DFT results

optB86b-vdW run on Ta3V7Ge6 in P-62m, (10-10) in-plane biaxial strain of +4.5%, no out-of-plane cell relaxation finished: D(E) averaged from about 0.4 eV below to about 0.4 eV above E_F = 0.784 states/eV per atom
r2SCAN run on FeOCl, sheet finished: CBM depth below vacuum = 6.45 eV
WC run on Ag2CuSn in P3m1, external pressure of 5 GPa finished: D(E) averaged from about 0.2 eV below to about 0.2 eV above E_F = 0.337 states/eV per atom
LDA run on ordered Mo0.75W0.25Te2 in Imm2, ε_biax = +1% in the (010) plane finished: calculated lowest direct bandgap = 0.866 eV
r2SCAN run on ordered Mg0.5Cd0.5In2S4 in F-43m, at the lattice parameters of MgCdIn4Se8 finished: average nearest-neighbor distance = 2.689 angstrom, avg. NN distance at the S site (4 neighbors) = 2.718 angstrom
HSE06@PBE run on Al3Ta3N8 in Pm, (001) in-plane biaxial strain of +1.5%, no out-of-plane cell relaxation finished: calculated energy band gap = 3.30 eV
SCAN run on SnHgSe2, 2D form (remark: doubtful) finished: valence band maximum below the vacuum level = 5.83 eV
PBE+D3(BJ) run on 1T-PtSe2 in P-3m1 finished: cell volume per atom = 19.8 A^3/atom [experimental value: volume 20.18 Å³/atom (diffraction)]
HSE06 run on ordered ZnS0.5Se0.5 in P3m1, ε_biax = +0.8% in the (0001) plane finished: calculated energy band gap = 2.64 eV
LDA run on wurtzite InAs in P63mc, -0.5% biaxial strain in the (11-20) plane (remark: without LO-TO splitting) finished: highest optical phonon frequency at Γ = 222 cm⁻¹ [experimental value: InAs (P63mc): highest zone-centre phonon 217.2 cm⁻¹ (nanostructure, 78 K, Raman scattering)]
r2SCAN run on Ag9InSnBi in P3m1 finished: D(E) averaged from about 0.4 eV below to about 0.4 eV above E_F = 0.310 states/eV per atom
PBEsol run on NiAl2 in C2/m finished: D(E) averaged from about 0.2 eV below to about 0.2 eV above E_F = 0.339 states/eV per atom
PET-MAD-S 1.6+D3(BJ) (machine-learned potential) run on pyrite-type TiO2 in Pa-3 finished: cell volume per atom = 9.5 A^3/atom [experimental value: TiO2 (P42/mnm): volume 10.38 Å³/atom (diffraction)]
SCC-DFTB (tight binding) run on hexagonal diamond elemental silicon in P6_3/mmc, under uniaxial strain of +1.2% in the [1-100] direction finished: ΔE vs. the undeformed cell = 1.464 meV atom⁻¹, uniaxial stress σ (positive in tension) = 1.920 GPa
SevenNet-l3i5+D3(BJ) (machine-learned potential) run on ordered BaHf0.5Ti0.5O3 in Fm-3m finished: E_f = -3.33 eV atom⁻¹
PBE+D3 run on ordered Sn0.5Ge0.5STe in Pm (remark: doubtful: this method may have relaxed the cell to another structure than the given one) finished: cell volume per atom = 27.9 A^3/atom
PBE run on Ge5Si3 in P3m1, +1% biaxial strain in the (0001) plane finished: cell volume per atom = 22.7 A^3/atom
PBE run on RbMnTe2 in I-4m2 finished: a-axis length = 4.366 angstrom, c = 14.80 angstrom, mass density = 4.655 g/cm³, average nearest-neighbor distance = 2.929 angstrom, minimum distance from Te to its nearest neighbors = 2.637 angstrom, maximum first-shell bond length around tellurium = 2.637 angstrom [experimental value: a = 4.539, c = 15.055 Å (single crystal, single-crystal X-ray diffraction)]
PBEsol run on zinc-blende GaAs in F-43m finished: electron effective mass = 0.02 m₀ [experimental value: electron mass 0.067 m_e (cubic, 300 K)]
PET-OMAD-S (machine-learned potential) run on ordered Sc0.8Al0.2N in R-3m finished: polycrystalline shear modulus in the Voigt-Reuss-Hill approximation = 154.3 GPa, isotropic Young's modulus in the Voigt–Reuss–Hill (VRH) scheme = 371.2 GPa, stiffness matrix element C11 = 426.8 GPa, stiffness matrix element C12 = 104.5 GPa, stiffness matrix element C13 = 93.51 GPa, stiffness matrix element C33 = 437.2 GPa
PBEsol run on LuCuPI in P3m1 finished: a-axis length = 4.140 angstrom, c = 6.743 angstrom, mass density = 6.578 g/cm³, average nearest-neighbor distance = 2.412 angstrom
vdW-DF-C09 run on fluorite cadmium difluoride in Fm-3m, under uniaxial strain of -4.5% in the [110] direction, other dimensions fixed (remark: doubtful) finished: direction-averaged hole mass m_h (harmonic mean) = 2.748 m₀
PBEsol run on rock-salt ScBi in Fm-3m finished: D(E) averaged from about 0.2 eV below to about 0.2 eV above E_F = 0.199 states/eV per atom, mean carrier speed at the Fermi energy = 6.418 10⁵ m/s
BLYP run on Co2Pt2PdNi in C2/m, +1% biaxial strain in the (001) plane, other dimensions held finished: total magnetic moment per atom = 0.93 μB/atom
PBE run on 4H-carborundum in P6_3mc, (0001) in-plane biaxial strain of -2.4%, no out-of-plane cell relaxation finished: static dielectric constant κ = 10.3 [experimental value: unstrained SiC (4H, P63mc): static permittivity 10 (300 K)]
revPBE run on KBiHf2O6 in P4/mmm finished: calculated energy band gap = 2.15 eV
SevenNet-0 (machine-learned potential) run on Mg5ZnS6 in C2/m, under uniaxial strain of -1% in the [100] direction finished: cell volume per atom = 17.5 A^3/atom
WC run on HfZrO4 in P21/m, +1.6% biaxial strain in the (001) plane finished: calculated lowest direct bandgap = 4.202 eV
PBEsol run on ordered Hf0.25Zr0.75O2 in Amm2 finished: a-axis length = 3.579 angstrom, cell length b = 7.155 angstrom, c = 10.33 angstrom, mass density = 7.285 g/cm³, average nearest-neighbor distance = 2.071 angstrom, minimum distance from O to its nearest neighbors = 2.061 angstrom
r2SCAN run on TiNiSi4 in P2/c (remark: doubtful: it includes the strain energy of another functional's geometry) finished: E_f = -0.21 eV atom⁻¹
PBEsol run on iron difluoride (FeF2) in P4_2/mnm finished: bulk modulus = 109 GPa [experimental value: bulk modulus 100 GPa (rutile, single crystal, 298 K, isothermal, K' fixed at 4.65, X-ray diffraction compression)]
LDA run on HfWN2 in P-6m2, +6.75% [0001]/[11-20] shear strain finished: D(E) averaged from about 0.2 eV below to about 0.2 eV above E_F = 0.182 states/eV per atom, mean carrier speed at the Fermi energy = 2.600 10⁵ m/s, ΔE vs. the undeformed cell = 32.45 meV atom⁻¹, shear stress σ_s = 14.33 GPa